Co2AgAl (P-6m2, no. 187)
functional: PBE
Drude plasma energy ħω_p along the c axis: 4.801 eV
orientationally averaged ρλ figure of merit: 11.60 10⁻¹⁶ Ω m²
ab-plane ρ × λ: 11.73 10⁻¹⁶ Ω m²
ρλ along the c-axis: 11.36 10⁻¹⁶ Ω m²

Al2O3 (R-3)
functional: GW (G0W0@PBE)
calculated direct band gap: 8.508 eV
measured: Al2O3 (R-3c): band gap = 9.0 eV